According to vdW-DF-cx, Rb₂CO₃ [P2₁/c, No. 14] has a heat of formation of -1.84 eV/atom. Measurements on it find a formation enthalpy of -1136 kJ/mol (298 K).
According to r²SCAN, rock salt TiN [Fm3̄m, No. 225] has a heat of formation of -1.92 eV/atom. In experiments on TiN (Fm-3m), the formation enthalpy is -336.2 kJ/mol (B1, 298 K).
At the r2SCAN+D4 level, δ′-LiAl3 [Pm-3m] shows a bulk modulus B0 of 72 GPa.
According to r2SCAN+rVV10, double perovskite WMgBa₂O₆ [Fm3̄m, No. 225] has a mean atomic volume of 13.2 Å3/atom. Experiment gives it a volume of 13.32 Å³/atom (diffraction).
At the GGA-PBE level, cubic Laves phase V₂Zr shows a heat of formation of 0.04 eV/atom.
At the BEEF-vdW level, Heusler Mn2VAl [Fm-3m] shows a net spin moment of 0.50 μB per atom. Experiment gives it a saturation moment per atom of 0.485 μB (full Heusler, 5 K, magnetisation).
At the QSGW with the vertex level, B4C [Cm] (on the r2SCAN structure) shows a calculated smallest valence-to-conduction band separation at the same k-point of 4.49 eV. Measurements on B4C (R-3m) find a band gap of 2.09 eV (boron carbide, exact stoichiometry not stated; later revised value).
At the revPBE+D3 level, calcite-type GaBO₃ shows a unit-cell parameter a of 4.621 Å and a unit-cell edge length c of 14.308 Å. As measured, GaBO3 (R-3c) has a = 4.566, c = 14.176 Å (100 K, diffraction).
At the HSEsol level, berndtite (SnS₂) [P3̄m1, No. 164] shows a shear modulus (isotropic average) of 17.1 GPa, a tensile modulus (isotropic) of 41.6 GPa, an effective isotropic Poisson ratio of 0.214, a second-order elastic constant C11 of 131 GPa, a second-order elastic constant C12 of 33.0 GPa and a second-order elastic constant C13 of 3.9 GPa.
According to revPBE+D3, Ga₂MgS₄ [C2/c, No. 15] has a mean atomic volume of 20.1 Å3/atom. In the lab, it shows a volume of 20.81 Å³/atom (diffraction).
According to optB86b-vdW, wulfenite (MoPbO₄) has a heat of formation of -1.96 eV/atom. As measured, it has a formation enthalpy of -1051.9 kJ/mol (wulfenite, 298.15 K).
According to GGA-PBEsol, cubic BaF₂ (remark: without LO-TO splitting) has a highest Γ-point phonon frequency of 241 1/cm. In the lab, it shows a highest zone-centre phonon of 240.9 cm⁻¹ (fluorite, single crystal, 300 K, Raman spectroscopy).
At the r2SCANh level, BiBa₆B₃S₁₂ [P2₁/c, No. 14] shows a mean atomic volume of 26.0 Å3/atom. Experiment gives it a volume of 25.68 Å³/atom (293 K, diffraction).
At the rVV10 level, Na₂SO₃ [P3̄, No. 147] shows a unit-cell parameter a of 5.479 Å and a unit-cell edge length c of 6.089 Å. In experiments on it, a = 5.459, c = 6.179 Å (single crystal, X-ray diffraction).
According to GGA-PBEsol, wurtzite ZnO [P63mc] (on the r2SCAN structure) (remark: on the structure from r²SCAN, of the electrons alone, at long wavelengths) has a refractive index of 2.31 and a birefringence magnitude of 0.00797. Measurements on it find a refractive index of 2 (wurtzite, 300 K) and a size of the birefringence of 0.016 (zincite, at 589 nm, uniaxial positive).
According to HSE, pyrite-type RhSe₂ (single point on the r2SCAN geometry) has a calculated band-gap energy of 0.00 eV. Experiment gives RhSe2 (phase not stated) an optical gap of 0.6 eV (298 K).